{"compound": "CaHfSi2O7", "space_group": "C2", "method": "DFT-r2SCAN", "computed band gap [eV]": 5.80}
{"compound": "Sn3Te2Se", "space_group": "R32", "method": "HISS", "computed band gap [eV]": 0.00}
{"compound": "Ni3Sn-type Ni3In", "system": "-1.6% strain applied along the [1-100] axis", "method": "HISS", "remark": "doubtful: the cell isn't fully relaxed", "computed band gap [eV]": 0.00, "experiment": "unstrained Ni3In (P63/mmc): band gap = 0 eV (a metal, no gap)"}
{"compound": "D022 VAl3", "system": "+1% biaxial strain in (110), no Poisson relaxation", "method": "AM05", "computed band gap [eV]": 0.00}